A thin film exposing the (010) face of Ta₂O₅ (tantalum pentoxide) (~13 Å thick) was studied in LDA, where its ionization potential equals 5.97 eV.
A sheet of GeO in P4/nmm (3 layers) was studied in r²SCAN+rVV10, where its mean distance to the nearest neighbour equals 2.056 Å, its height between the outermost atoms equals 10.76 Å and its mean spacing of the layers equals 4.334 Å.
Within LDA, the (100) surface plane of cobalt nickel silicide CoNi₂Si₆ in I4/mmm, tetragonal (5.7 Å thick layer) is found to have a density of states within about 0.2 eV of the Fermi level of 0.496 states/eV per atom.
A neutral N vacancy (VN) in TiN (titanium nitride) (54-atom supercell) was studied in LDA, where its density of states within about 0.4 eV of the Fermi level equals 0.409 states/eV per atom.
Within PBE, Ge₂HfO₁₆Si₂Sn₃ in P1, triclinic (remark: doubtful) is found to have a hole mass (harmonic mean over directions) of 5.657 m_e.
Within PBEsol, SrCaTi2O6 in I-42m is found to have a mean electronic relative permittivity of 6.359, a long-wavelength refractive index (mean over directions) of 2.522 and a birefringence (extraordinary less ordinary index) of 0.012.
The (110) surface plane of cubic zinc sulfide (3.8 Å thick layer) was studied in PBEsol, where its ionization potential equals 6.07 eV. Experiment gives it an ionisation energy of 7.5 eV ((110) face, photoemission).
A neutral O vacancy (VO) (site 4 of 4) in barium hafnium lead oxide Ba₃HfPb₂O₉ in P4/mmm, tetragonal (30 atoms per supercell, pure elements as reference) was studied in r²SCAN (remark: doubtful: two programs disagree under PBEsol), where its defect formation energy equals 4.32 eV.
Within PBEsol, the neutral Ba self-interstitial (Baᵢ) in barium phosphide Ba₃P₄ in Cc, monoclinic (28-atom supercell) is found to have a theoretical widest gap near the Fermi level of 0.274 eV and a theoretical gap between filled and empty levels of 0.274 eV.
A neutral P vacancy (VP) in pyrite-type silicon diphosphide in Pa-3, cubic (P-rich limit, 24-atom supercell) was studied in PET-OMat-S (machine-learned potential), where its defect formation energy equals 1.68 eV.
The (11-20) surface plane of vanadium molybdenum nitride VMoN₂ in P-6m2, hexagonal (5.6 Å thick layer) was studied in optB88-vdW (remark: doubtful: it includes the strain energy of another functional's geometry), where its surface energy equals 2.74 J/m².
A sheet of VSnSe4 in P2/m (2 layers) was studied in rev-vdW-DF2, where its work function equals 5.64 eV.
the tin germanide SnGe₂ in P3m1, trigonal was studied in PBEsol, where its density of states within about 0.4 eV of the Fermi level equals 0.088 states/eV per atom.
Within r²SCAN, the (110) surface plane of L10 CuNi (10.5 Å thick layer) is found to have a work function of 4.86 eV.
the titanium niobium vanadium oxide Ti₂NbVO₈ in P1, triclinic was studied in HSE06, where its net moment equals 0.17 μB per atom.
Within PBEsol, a thin film exposing the (0001) face of Gd₂O₃ (gadolinium oxide) (~12 Å thick) is found to have an ionization potential of 5.82 eV.